[r2SCAN] Fe2Pd5Ni3 in C2/m: theoretical band gap = 0.00 eV
[r2SCAN] HgZn₄Te₅ in R3m, #160, +2% strain applied along the [0001] axis: a-axis length = 4.361 Å, unit cell dimension c = 54.97 Å, mass per unit volume = 6.053 g cm⁻³, mean nearest-neighbor separation = 2.682 Å, shortest Te–neighbor distance in the first coordination shell = 2.659 Å, maximum distance from Te to its first-shell neighbors = 2.826 Å
[r2SCAN] chalcopyrite cadmium germanium arsenide: shear modulus (VRH average) = 30.85 GPa, VRH Young's modulus = 79.25 GPa, C11 = 92.31 GPa, C12 = 45.99 GPa, C13 = 48.63 GPa, C33 = 81.16 GPa; vs experiment: shear modulus = 29.5 GPa, Young's modulus = 74 GPa, C11 = 94.5 GPa (tetragonal, single crystal, 298 K), C12 = 59.6 GPa (tetragonal, single crystal, 298 K), C13 = 59.7 GPa (tetragonal, single crystal, 298 K), C33 = 83.4 GPa (tetragonal, single crystal, 298 K)
[GW (G₀W₀@PBEsol)] Sc2VAsO8 in Amm2, +0.75% biaxial strain in the (001) plane: theoretical band gap = 5.64 eV